PtPd2NiSi4 (space group Pm), +1% biaxial strain in the (001) plane
functional: DFT-LDA
volume: 13.8 Å³ per atom

trigonal selenium, at 1 GPa
functional: DFT-LDA
volume: 22.5 Å³ per atom
measured: Se (P3121) at ambient pressure: volume = 27.26 Å³/atom (diffraction)

LuF3 (space group P-3m1), -1.2% uniaxial strain along [0001]
functional: r²SCAN
energy relative to the unstrained cell: 1.467 meV/atom
uniaxial stress, positive in tension: -3.935 GPa

Cd2Hg2SSeTe2 (space group #25)
functional: HSE06+D3(BJ)
calculated band gap: 0.65 eV

ZrTe2 (zirconium ditelluride) (space group #164), +1% biaxial strain in the (0001) plane
functional: LDA+SOC
calculated band gap: 0.00 eV

Sr2IrO4 (distrontium iridium tetroxide) (space group #139)
functional: GGA-PBEsol
density: 7.468 g/cm³
mean distance to the nearest neighbour: 2.109 Å
lattice constant a: 3.907 Å
lattice constant c: 12.57 Å
mean distance from the Ir site to its 6 nearest neighbours: 1.986 Å
measured: a = 3.89, c = 12.92 Å (K2MgF4 type)

CeO6Th2 (space group #71), +1.6% uniaxial strain along [001], other dimensions held
functional: MACE-MPA-0 (machine-learned potential)
energy relative to the unstrained cell: 3.239 meV/atom
uniaxial stress, positive in tension: 4.434 GPa

Al2SeS, sheet
functional: GGA-PBEsol
formation energy: -0.75 eV per atom

CdCo6Ge6 (space group P6/mmm)
functional: GGA-PBE
volume: 13.4 Å³ per atom

CdZn2SSe2 (space group Cm)
functional: GGA-PBE
calculated band gap: 0.97 eV

fcc indium
functional: PET-MAD-S 1.6 (machine-learned potential)
elastic constant C11: 35.11 GPa
elastic constant C12: 40.32 GPa
elastic constant C44: 2.97 GPa

1T-tantalum disulfide, -0.5% uniaxial strain along [1-100]
functional: GGA-PBEsol
density of states within about 0.2 eV of the Fermi level: 0.463 states/eV per atom
mean Fermi velocity: 5.634 10⁵ m/s

Cu2InO4Sc (space group #12), +1% uniaxial strain along [001]
functional: SevenNet-l3i5 (machine-learned potential)
energy relative to the unstrained cell: 0.476 meV/atom
uniaxial stress, positive in tension: 1.122 GPa

BiAlO3 (space group R3m), -0.75% uniaxial strain along [11-20]
functional: GGA-PBE
mean electron effective mass: 0.31 electron masses

C2CrMo (space group #194), -2% biaxial strain in the (0001) plane
functional: PET-OMat-S (machine-learned potential)
volume: 9.1 Å³ per atom

Co2GeSi (space group #4), +1% uniaxial strain along [100]
functional: GGA-PBEsol
lattice constant a: 4.520 Å
lattice constant b: 4.463 Å
lattice constant c: 4.472 Å
density: 8.047 g/cm³
mean distance to the nearest neighbour: 2.322 Å
shortest distance from Co to its first shell of neighbours: 2.302 Å

Cd6S4TeSe (space group R3)
functional: MACE-MPA-0 (machine-learned potential)
formation energy: -0.60 eV per atom

LaNO2Zr (space group #51)
functional: r²SCAN
lattice constant a: 5.995 Å
lattice constant b: 3.989 Å
lattice constant c: 6.041 Å
density: 6.349 g/cm³
mean distance to the nearest neighbour: 2.157 Å

InN3Sc2 (space group #139), +0.75% uniaxial strain along [110]
functional: r²SCAN
lattice constant a: 3.232 Å
lattice constant c: 13.72 Å
density: 5.718 g/cm³
mean distance to the nearest neighbour: 2.233 Å
shortest distance from Sc to its first shell of neighbours: 2.213 Å
longest distance from Sc to its first shell of neighbours: 2.303 Å

AgCu5Sn2 (space group #25), +1.6% biaxial strain in the (001) plane, other dimensions held
functional: GGA-PBEsol
remark: doubtful: the k-mesh, or the interpolation on it, may be too coarse
energy relative to the unstrained cell: 5.582 meV/atom

Hf2Ag (space group Cmmm)
functional: SevenNet-l3i5 (machine-learned potential)
bulk modulus: 103 GPa

CGeSn2 (space group #6), at 6 GPa
functional: optB88-vdW
remark: doubtful
density of states within about 0.2 eV of the Fermi level: 0.373 states/eV per atom

YCl (space group F-43m)
functional: DFT-LDA
volume: 27.7 Å³ per atom

AgCuGa2Se4 (space group I-4), +1% biaxial strain in the (001) plane
functional: GGA-PBEsol
strain normal to the (001) plane: -1.368 %